Simulation summary

Calculations on LaCuSTe (P2_1/c, #14) (+1.5% biaxial strain in the (010) plane) with DFT-r2SCAN yield a lattice constant a of 6.608 Å, a unit-cell edge length b of 7.712 Å, a lattice parameter c of 7.624 Å, a mass density of 6.211 g/cm³, a nearest-neighbor distance averaged over all atoms of 2.544 Å and a minimum first-shell distance around La of 2.891 Å. Experimentally, LaCuSTe (P21/c) has a = 6.495, b = 7.769, c = 7.466 Å (153 K, X-ray diffraction, on the paper's own axes). Calculations on K2PbAs2 (Ibam, #72) with DFT-PBE yield a lowest optical phonon frequency at Γ (imaginary shown as negative) of 26.17 cm⁻¹.